DFT results

Crystal & Space group & Case & Theory & Remark & Result & lab value \\
\hline
Au1 Cd1 La1 Sb2 & P3m1 & on the lattice of LaAuZnSb2 & r²SCAN & - & calculated band gap 0.18 eV & - \\
Al1 Cu1 Ir1 Nb1 & F-43m & - & HISS & - & lowest optical phonon at the zone centre (negative if imaginary) 109.2 cm⁻¹ & - \\
In1 La1 Si1 Zn2 & I4mm & - & HSE & doubtful: it includes the strain energy of another functional's geometry & energy of formation -0.42 eV per atom & - \\
Cr1 Ge1 S1 Te1 & R-3m & - & GGA-PBEsol & - & density of states within about 0.2 eV of the Fermi level 0.344 states/eV per atom; spin polarisation near the Fermi level 95.69 %; largest spin moment on one atom 3.620 μB & - \\
In4 Sr3 & Immm & - & HSE & - & elastic Debye temperature 200.4 K & - \\
In1 S3 Sb1 & Cmc2_1 & - & DD-r²SCANH+SOC & - & calculated band gap 1.25 eV & - \\
Cd3 Mg2 Se5 & R-3m & - & r²SCAN & - & density 5.886 g/cm³; mean distance to the nearest neighbour 2.793 Å; lattice constant a 3.962 Å; lattice constant c 48.61 Å; mean distance from the Se site to its 6 nearest neighbours 2.803 Å & - \\
C3 Ge1 & Imm2 & - & GGA-PBEsol & - & shear modulus (Hill average) 233.8 GPa; Young's modulus (Hill average) 540.5 GPa; highest zone-centre vibration of the computed cell 1083 cm⁻¹; energy of mixing from Ge and C in the P63/mmc structure 635.9 meV/atom; Poisson's ratio (Hill average) 0.156; Vickers hardness (empirical estimate) 35.30 GPa & - \\
Ag1 La1 Zn2 & R3m & - & MACE-MPA-0 (machine-learned potential) & without LO-TO splitting & top optical phonon 148 cm⁻¹ & - \\
beta-Si3N4 & P63/m & - & MN12-SX & - & calculated band gap 5.75 eV & Si3N4 (amorphous): band gap = 5.0 eV (approximate value) \\
La2 Mg1 O6 Ti1 & C2/m & +2.4% uniaxial strain along [001] & r²SCAN+D3(BJ) & - & energy relative to the unstrained cell 5.951 meV/atom; uniaxial stress, positive in tension 6.646 GPa & - \\
β-cristobalite SiO2 & I-42d & -2% uniaxial strain along [110] & r²SCAN & - & lowest optical phonon at the zone centre (negative if imaginary) 146.3 cm⁻¹; lattice thermal conductivity across the c axis at 300 K 14.71 W/(m K) & unstrained SiO2 (quartz, P3121): thermal conductivity = 6.2 W/(m K) (in the basal plane) \\
O1 Zr3 & P6_322 & - & GGA-PBEsol & - & volume 17.4 Å³ per atom & O1 Zr3 (R-3c): volume = 17.83 Å³/atom (diffraction) \\
Al1 As4 Ga1 In2 & R3m & - & vdW-DF3-opt2 & - & volume 25.7 Å³ per atom & - \\
As2 Cs1 Mg2 Rb1 & P4mm & - & GGA-PBEsol & - & elastic Debye temperature 215.4 K & - \\
Ta2Co & I4/mcm & -3% biaxial strain in the (001) plane & EAM (force field) & without LO-TO splitting & top optical phonon 287 cm⁻¹ & - \\